DFT results

HSE12 gives tetragonal VMoN [P4/nmm] a theoretical bandgap of 0.00 eV. HSE gives a substitutional gallium impurity at the boron site (Ga_B) in monoclinic TaAlB [C2/c] (1/10 substitution) a density of states within about 0.4 eV of the Fermi energy of 0.270 states/eV per atom. BEEF-vdW predicts that a neutral Sn vacancy (next to 3 Ge and 1 Si) in SnGe2Si5 [P3m1] (48-atom cell) has a density of states within about 0.4 eV of the Fermi energy of 0.142 states/eV per atom. r²SCAN gives tetragonal sodium tetrathiotantalate (Na3TaS4) [I-42m] a volume of 28.1 Å^3/atom. r2SCAN+D3(BJ) predicts that rhombohedral Ba4TaRu3O12 [R-3m] has a density of states within about 0.4 eV of the Fermi energy of 0.294 states/eV per atom, a spin polarization P close to the Fermi level of -73.42 % and a largest local spin magnetic moment μ_spin of 0.681 μ_B. HSE predicts that monoclinic Hf3WC4 [C2/m] has a volume of 11.8 Å^3/atom. r2SCAN+SOC gives the (110) surface of tetragonal AuO [I4_1/a] (thickness t = 12.0 Å) an electron work function of 6.13 eV. PET-OMat-S (machine-learned potential) predicts that the (100) surface of MgAg3ZnGa [P21/m] (14.8 Å film) has a γ_surf of 0.77 J/m². OFR2 predicts that Ta4Nb5 [I4/mmm] (remark: doubtful: it includes the strain energy of another functional's geometry) has a formation energy of 0.00 eV atom⁻¹. HSE gives the (110) surface of quaternary Heusler MnRhCoSn (thickness t = 6.4 Å) a theoretical bandgap of 0.00 eV. rMS-RPBEl predicts that a neutral missing oxygen atom (v_O) (site 5 of 5) in monoclinic Mg2AsPO7 [Cm] (55-atom simulation cell, with respect to the elemental phases) (remark: doubtful: it includes the strain energy of another functional's geometry) has a defect formation enthalpy ΔHf of 1.73 eV. HSE gives the (11-20) surface of CsCoF3 [P63/mmc] (6.2 Å film) (remark: doubtful: the cells may be in different spin or electronic states, so their differences needn't come from the stated change) a CBM depth below vacuum of 1.53 eV. r²SCAN gives TiCoSn [P63/mmc] a density of states within about 0.2 eV of the Fermi energy of 0.790 states/eV per atom. r²SCAN gives neutral lithium in an interstitial position (Li_i) in orthorhombic SiSn [Fmmm] (48 atoms per supercell) a density of states within about 0.4 eV of the Fermi energy of 0.169 states/eV per atom. HSE gives monoclinic PbGe8C [Cm] a theoretical bandgap of 0.00 eV. r²SCAN gives the (10-10) surface of hexagonal TaIrCo [P6_3/mmc] (thickness t = 11.0 Å) a density of states within about 0.2 eV of the Fermi energy of 0.675 states/eV per atom. HSE predicts that rhombohedral Ga7N3SbAs3 [R3] has a theoretical bandgap of 1.06 eV. GGA-PBEsol predicts that orthorhombic iron vanadate (FeVO4) [Imma] has a largest local spin magnetic moment μ_spin of 3.527 μ_B. In the lab, FeVO4 (P-1) shows an ordered moment of 4.51 μB (for Fe, the largest of three sites, along the ellipse's major axis, at 2 K, by neutron diffraction). GGA-PBEsol predicts that the (001) surface of orthorhombic silver sulfide (Ag2S) [P2_12_12_1] (thickness t = 7.1 Å) has a CBM depth below vacuum of 4.67 eV. As measured, Ag2S (P21/c) has an electron affinity of 3.66 eV. GGA-PBEsol predicts that tetragonal Zn5S4Te [I-4] has a θD from the mean sound velocity of 317.3 K. r²SCAN gives a substitutional arsenic impurity at the sulfur site (As_S) (next to 4 Cd) in monoclinic Cd3ZnS2Te2 [Pm] (1/8 substitution) a lattice constant a of 6.147 Å, a lattice constant b of 4.312 Å, a unit-cell edge length c of 8.605 Å, an average of the 4 shortest interatomic distances from the doping site of 2.577 Å and a change in average atomic volume of 0.603 %. GGA-PBEsol gives a substitutional gallium impurity at the scandium site (Ga_Sc) in AlB2-type scandium diboride (dopant: Ga, 25%) a density of states within about 0.4 eV of the Fermi energy of 0.303 states/eV per atom. HSE12s gives the (100) surface of tetragonal Ti2Ni2Al [P4/mbm] (thickness t = 6.7 Å) an electron work function of 3.93 eV. rVV10 predicts that triclinic Ba7Tl12Zn2S14 [P1] (dopants close together) has a binding energy Eb of the defect pair (negative for attraction) of -0.747 eV. LAK predicts that a neutral yttrium self-interstitial (Y_i) in trigonal Y3RhAl3Sn2 [P31m] (27-atom simulation cell, with respect to the elemental phases) (remark: doubtful: it includes the strain energy of another functional's geometry) has a defect formation enthalpy ΔHf of 4.22 eV. GGA-PBEsol predicts that the (10-10) surface of trigonal CaZnO2 [P3_121] (thickness t = 11.0 Å) has a theoretical bandgap of 2.34 eV. LDA gives a substitutional manganese impurity at the titanium site (Mn_Ti) in hexagonal Ti3IrPdIn3 [P-6] (1/9 substitution) (remark: doubtful: it includes the strain energy of another functional's geometry) a substitutional energy of 1.80 eV. MS0 predicts that orthorhombic Fr3KBr4 [Cmmm] has a formation energy of -1.92 eV atom⁻¹. HSE predicts that a substitutional copper impurity at the chromium site (Cu_Cr) in cubic WCr4Ga [F-43m] (1/16 substitution) has a density of states within about 0.4 eV of the Fermi energy of 0.469 states/eV per atom. r²SCAN gives the (0001) surface of rhombohedral La2Pd6P [R-3m] (thickness t = 11.3 Å) a theoretical bandgap of 0.00 eV. HSE gives SrMg5Bi4 [P-3m1] a theoretical max. energy gap near EF of 0.577 eV and a theoretical energy gap between occupied and unoccupied states of 0.577 eV. r²SCAN gives Ba3Mg2As4 [C2/m] a minimum interatomic distance of 2.500 Å.